First-principles data

| compound | symmetry | system | functional | remark | result | measured |
|---|---|---|---|---|---|---|
| Bi2GeO5 (110) | Cmc21, No. 36 | terminated by O over Bi and Ge | r²SCAN | - | calculated surface electronic gap 2.90 eV | - |
| ZnFeF4 | Cmmm | (100) surface, ending in F over ZnFeF2 | r2SCAN+U | - | surface energy 0.74 J/m² | - |
| NbSbSe4 | C2/m, No. 12 | - | r2SCAN+rVV10 | - | exfoliation energy 19.4 meV/Å²; exfoliation energy E_exf 82 meV atom⁻¹; exfoliation energy from a more stable stacking 19.7 meV/Å²; N(EF) of the monolayer 0.23 per eV per atom; band overlap energy of an isolated layer 0.35 eV | - |
| magnesium zinc oxide MgZn2O3 | Imm2, No. 44 | Zn vacancy (V_Zn) | r2SCAN with HSE06 band edges | - | no. of unpaired e⁻ (charge -1) 1; no. of unpaired e⁻ (charge -2) 0.00 | - |
| Cd4OS3 | Pmn21, No. 31 | F replacing S (F_S), site 4b at 0.25 0.33 0.11, in the growth that favours it most | r2SCAN with HSE06 band edges | - | defect formation energy at mid-gap -0.16 eV | - |
| NbRhSb | F-43m | (111) surface, ending in Sb over Rh and, on the other side, ending in Nb over Rh | r²SCAN | - | surface energy γ̄ (mean of top and bottom surfaces) 1.10 J/m²; half the trace of the mean surface stress tensor (tensile positive) 2.1 N/m | - |
| tungsten molybdenum sulfide WMoS4 | Amm2, No. 38 | S vacancy (V_S), site 4d at 0 0.12 0.33 | r2SCAN+rVV10 with HSE06 band edges | - | (0/-1) defect level above the top of the valence band 0.92 eV; (0/-1) defect level below the bottom of the conduction band 0.61 eV | - |
| Mg6SeS5 | C2/m, No. 12 | S vacancy (V_S), site 4g at 0 0.33 0 | r2SCAN with HSE06 band edges | further charges may be stable | ZPL (h⁺ capture at q = +1) 2.29 eV; reorganisation energy λ for hole capture by a centre of charge +1 0.85 eV; mean energy of the phonons coupled to hole capture by a centre of charge +1 33 meV; lower-bound Huang-Rhys factor for capture of a hole by the defect with charge +1 25.4; classical activation barrier to radiationless hole capture at a centre of charge +1 0.61 eV; luminescence band maximum for radiative capture of a hole by the defect with charge +1 1.44 eV | - |
| Ru2SeS3 (001) | P21, No. 4 | terminated by SeS over 2 Ru, from the bulk band edges | r²SCAN | - | electron affinity (EA) 4.60 eV | - |
| potassium dysprosium sulfide KDyS2 | R-3m, No. 166 | P replacing S (P_S), in the growth that favours it most | r2SCAN+rVV10 with HSE06 band edges | - | formation energy at the VBM for charge state +3 0.00 eV; formation energy at the VBM for charge state +2 0.41 eV; formation energy at the VBM for charge state +1 0.98 eV; formation energy at the VBM for charge state 0 1.63 eV; formation energy at the VBM for charge state -1 2.92 eV | - |
| Ag7AsS6 | P213 | - | r²SCAN | - | heat of formation -0.15 eV per atom | formation enthalpy -201 kJ/mol (by electromotive force measurements) |
| La3AgSiS7 | P63 | Si vacancy | r2SCAN with HSE06 band edges | further charges may be stable | FWHM at room temperature of the luminescence from electron capture by a centre of charge +1 0.45 eV | - |
| Ag2CdSnSeS3 (111) | Cm, No. 8 | terminated by Ag over S, from the bulk band edges | r2SCAN+rVV10 | - | electron affinity (EA) 5.30 eV | - |
| B4 ZnO | - | Ag–vacancy complex (Ag_Zn–V_Zn) | r²SCAN | - | (+1/0) defect level above the top of the valence band -0.36 eV; (0/-1) defect level above the top of the valence band 0.14 eV; (-1/-2) defect level above the top of the valence band 0.71 eV; (-2/-3) defect level above the top of the valence band 1.59 eV | - |
| La2(SeO3)3 | Pnma, No. 62 | F replacing O (F_O), site 4c at 0.16 0.25 0.07 | HSE06 | - | (+1/0) defect level above the top of the valence band 2.19 eV; (+1/0) defect level below the bottom of the conduction band 2.87 eV; (0/-1) defect level above the top of the valence band 2.56 eV; (0/-1) defect level below the bottom of the conduction band 2.50 eV | - |
| rocksalt ScN | - | Si replacing N (Si_N) | r2SCAN with HSE06 band edges | further charges may be stable | no. of unpaired e⁻ (charge +1) 2; no. of unpaired e⁻ (charge 0) 1; no. of unpaired e⁻ (charge -1) 0.00 | - |